DFT results

M08-SO run on InAl2Ga3Te3Se3 in Cm finished: theoretical band gap = 3.6 eV
PBEsol run on As1 Ba1 F1 in #63 finished: theoretical band gap = 0.0 eV
HISS run on Cd3 Te5 Zn2 in #119, (1 0 0) facet, d_slab = 6.7 Å finished: theoretical band gap = 2.5 eV [lab value: Zn0.40Cd0.60Te (alloy, F-43m): band gap 1.84 eV (film, 4.5 K, exciton photoluminescence plus binding energy)]
HISS run on Ag1 F5 K1, (100)-oriented slab, ca. 13 Å thick, in the ordered crystal's own setting, outermost F sites occupied by Cl finished: theoretical band gap = 0.0 eV
LDA run on ZnAl in P4/nmm, (100) surface, 7.0 Å film finished: theoretical band gap = 0.0 eV
LDA run on C1 Ge1 Si6 in #35 finished: theoretical band gap = 0.0 eV
HSE06 run on Ga1 N1 Zr3 in #63, (1 1 0) facet, d_slab = 9.7 Å finished: theoretical band gap = 0.0 eV
HSE06 run on Mg1 Rh1 Ru1 Zr1 in #216 finished: theoretical band gap = 0.0 eV